DFT results

wurtzite AlP in P63mc by QSGW with the vertex -> band gap by QSGW with the vertex 3.02 eV, least direct gap by QSGW with the vertex 3.55 eV [expt.: AlP (cubic, F-43m): band gap 2.42 eV; AlP (zincblende, F-43m): smallest direct gap 3.63 eV (at zone centre, extrapolated to 0 K)]
Ag₂GeS₃ in #36 by QSGW with the vertex -> band gap by QSGW with the vertex 1.98 eV, least direct gap by QSGW with the vertex 2.11 eV [expt.: band gap 1.98 eV (optical absorption edge), smallest direct gap 2.13 eV (powder, UV-vis diffuse reflectance)]
zinc imide in #9 by QSGW with the vertex -> band gap by QSGW with the vertex 3.02 eV, least direct gap by QSGW with the vertex 3.02 eV
Li₃BAs₂Se₈ in #81 by QSGW with the vertex -> band gap by QSGW with the vertex 2.35 eV, least direct gap by QSGW with the vertex 2.38 eV
chalcopyrite copper gallium telluride by QSGW with the vertex -> band gap by QSGW with the vertex 1.61 eV, least direct gap by QSGW with the vertex 1.61 eV [expt.: band gap 1.23 eV (chalcopyrite)]
TiAuAl in #216 by QSGW with the vertex -> band gap by QSGW with the vertex 0.78 eV, least direct gap by QSGW with the vertex 0.85 eV
half-Heusler lithium zinc arsenide by QSGW with the vertex -> band gap by QSGW with the vertex 1.90 eV, least direct gap by QSGW with the vertex 1.90 eV [expt.: band gap 1.51 eV, band gap 1.5 eV (direct)]
CaH2 in Fm-3m by QSGW with the vertex -> band gap by QSGW with the vertex 2.58 eV, least direct gap by QSGW with the vertex 5.72 eV
Sr₃PCl₃ in #221 by QSGW with the vertex -> band gap by QSGW with the vertex 3.60 eV, least direct gap by QSGW with the vertex 3.60 eV
dicalcium plumbide in #225 by QSGW with the vertex -> band gap by QSGW with the vertex 1.12 eV, least direct gap by QSGW with the vertex 1.38 eV [expt.: Ca2Pb (PbCl2 type, Pnma): band gap 0.46 eV; Ca2Pb (Pnma): band gap 0.46 eV (temperature dependence of resistivity)]